crystal, space group, case, theory, remark, result, experimental value
tellurium(IV) oxide, Pna2_1, -, r2SCAN+rVV10, -, V/N 17.3 Å3/atom, TeO2 (P41212): volume 14.66 Å³/atom (diffraction)
KAsF6, R-3, -, r2SCAN, -, clamped-ion dielectric permittivity ε(∞) 2.01, -
CoBe, Pm-3m, -, r2SCAN, -, V/N 8.5 Å3/atom, volume 8.85 Å³/atom (diffraction)
Lu2RhCl2, P-3m1, -, r2SCAN+rVV10, -, largest local moment 0.04 μ_B; saturation magnetic polarisation Js 0.03 T; unsigned degree of spin polarisation at EF 19 %, -
LiMnSb, P4/nmm, -, r2SCAN, -, net spin moment 0.00 μ_B/atom, -
NaBCl4, I4_1/a, -, r2SCAN, -, calculated minimum vertical gap between the valence and conduction bands 5.99 eV, -
Dy2Sc2S5, C2/m, -, r2SCAN, -, energy width ΔE of the transparent range above the lowest plasmon resonance 0.06 eV; bandwidth of hyperbolic dispersion 0.00 eV; CIELAB chroma 20; color coordinate L* 35; a* (redness/greenness) 6; b* value -19, -
KAuF6, R-3, element: K, "PBEsol, harmonic", -, "lowest Γ-point optical phonon frequency (PBEsol, negative if imaginary) 62 cm⁻¹; ω_max(Γ) (PBEsol, no NAC) 614 cm⁻¹; lowest phonon frequency at cell-doubling q-points (PBEsol, negative if imaginary) 25 cm⁻¹; PBEsol frequency of the most unstable phonon mode (negative, or 0 if no mode is unstable) 0 cm⁻¹; upper edge of the PBEsol phonon spectrum 647 cm⁻¹; mean vibrational frequency calculated with the PBEsol functional 263 cm⁻¹", -
Ge2Se3Cl2, Amm2, -, rev-vdW-DF2, -, E_f -0.51 eV/atom, -
LaCoBe2, R3m, -, r2SCAN+rVV10, -, net spin moment 0.00 μ_B/atom, -
Ba2CdSi2O7, P-42_1m, -, r2SCAN, -, electron effective mass m* 0.49 mₑ, -
La3CdN, Pm-3m, -, r2SCAN+rVV10, -, net spin moment 0.00 μ_B/atom, -
CsRhPd2Sb2, P-3m1, -, PBEsol, -, mass per unit volume 7.75 g/cm^3; Fermi-level density of states 0.35 per eV per atom, -
ThRu2Sn2, I4/mmm, -, r2SCAN, -, net spin moment 0.00 μ_B/atom, -
LiSrAs, P63/mmc, -, r2SCAN+rVV10, -, electron effective mass m* 0.45 mₑ, -
Hg2Pt3O8, P6_3/mmc, -, r2SCAN, -, net spin moment 0.00 μ_B/atom, -
TlAcTe2, R-3m, "gap: HSE06, wavelength: 589, thickness: 500", "PBE with spin-orbit coupling, by independent particles and with the shift to HSE06's gap, where absorption reaches 1 per μm", "by direct transitions alone, 0.69 eV above the indirect gap", photon energy at which the absorption coefficient reaches 1 μm⁻¹ with spin-orbit coupling 2.29 eV, -
GeBrF, P2_12_12_1, -, r2SCAN+rVV10, -, V/N 24.2 Å3/atom, -
Cs2Cd(SeO3)2, R-3m, -, "r2SCAN with independent particles and HSE06's gap, where absorption reaches 1 per μm", "by direct transitions alone, 0.44 eV above the indirect gap", E(α = 1 μm⁻¹) 5.76 eV, -
InCrS3, R3c, -, r2SCAN+rVV10, -, mass per unit volume 4.55 g/cm^3; atomisation energy per atom 3.99 eV/atom, -
Pb2MoO4F2, Aea2, -, G0W0 with spin-orbit coupling, -, calculated energy gap 4.09 eV, -
Li2PtGa2, R-3m, -, r2SCAN, -, V/N 14.1 Å3/atom, -
Hg2Zn2(SO4)3, C2/c, NM calculation, r2SCAN+rVV10, -, mass per unit volume 5.24 g/cm^3; atomisation energy per atom 3.91 eV/atom, -
LaPa3O9, P3m1, -, r2SCAN, -, clamped-ion dielectric permittivity ε(∞) 5.37; minimum optical phonon frequency at q = 0 53 cm⁻¹; highest Γ-point phonon frequency including LO–TO splitting 849 cm⁻¹, -